r²SCAN run on Cs4Cu4TeSe3 (Cm, #8) finished: energy of formation = -0.8 eV per atom
r²SCAN+rVV10 run on AgCuPS4 (I-4, #82), -3% biaxial strain in the (001) plane finished: volume = 21 Å³ per atom
PBEsol run on CuAgGa2Br8 (C2, #5) finished: shear modulus (Hill average) = 4.61 GPa, Young's modulus (Hill average) = 11.49 GPa, highest zone-centre vibration of the computed cell = 272.0 cm⁻¹, energy of mixing from CuGaBr4 and AgGaBr4 in the I-4 structure = 1.460 meV/atom, Poisson's ratio (Hill average) = 0.247, longitudinal speed of sound in a polycrystal = 1.793 km/s
RPA@r²SCAN run on IrAl (P4/mmm, #123) finished: energy of formation = -1.0 eV per atom [lab value: IrAl (Pm-3m): formation enthalpy = -185 kJ/mol, or -0.961 eV per atom (give or take 0.018, by direct synthesis calorimetry)]
PET-OMat-S (machine-learned potential) run on Ba3Sr3P3ICl2 (Cm, #8) finished: volume = 35 Å³ per atom
rigid-ion Morse (force field) run on MgSiO3 (R32) finished: shear modulus (Hill average) = 75.21 GPa, Young's modulus (Hill average) = 202.0 GPa, elastic constant C11 = 339.9 GPa, elastic constant C12 = 177.6 GPa, elastic constant C13 = 110.5 GPa, elastic constant C33 = 457.0 GPa [lab value: MgSiO3 (perovskite): shear modulus = 177 GPa (single crystal, aggregate average, Brillouin spectroscopy); MgSiO3 (phase not stated): Young's modulus = 90 GPa (ceramic)]
HSE06 run on Ba3SrTa2O9 (P-3m1), +2% biaxial strain in the (0001) plane finished: calculated smallest direct gap = 4.820 eV
HISS run on Pb5Si2C (P3m1, #156) finished: volume = 27 Å³ per atom